ScLiNa2Cl6 (No. 146) by DSH → calculated widest gap near the Fermi level 8.144 eV, calculated gap between filled and empty levels 8.144 eV
ordered LiTa0.5Nb0.5O3 (No. 99), W dopant on a Nb site, 1 of 4 replaced by rev-vdW-DF2 → calculated widest gap near the Fermi level 1.844 eV, calculated gap between filled and empty levels 0.000 eV
CrZnScO4 (No. 74), neutral Zn vacancy, 28-atom simulation cell by DFT (r2SCAN) → calculated widest gap near the Fermi level 2.030 eV, calculated gap between filled and empty levels 0.000 eV
Y4Ba3O9 (No. 146), Er dopant on an Y site (site 2 of 4), 1 of 8 replaced by hybrid DFT (HSE06) (remark: doubtful) → calculated widest gap near the Fermi level 4.934 eV; vs expt.: undoped Y4Ba3O9 (R3): band gap = 5.59 eV (powder, diffuse reflectance)
NaLiBa2H6 (P4/mmm) by hybrid DFT (HSE06) → calculated widest gap near the Fermi level 3.124 eV, calculated gap between filled and empty levels 3.124 eV
ordered In0.125Ga0.625Al0.25N (No. 115) by MGGAC → calculated widest gap near the Fermi level 2.583 eV, calculated gap between filled and empty levels 2.583 eV
BaH2O7Br2 (C2/c) by hybrid DFT (HSE06) → calculated widest gap near the Fermi level 6.213 eV, calculated gap between filled and empty levels 6.213 eV
hexagonal YGaO3 (P63cm), Se substituting for Ga, 1 in 6 by DFT (PBEsol) (remark: doubtful) → calculated widest gap near the Fermi level 1.008 eV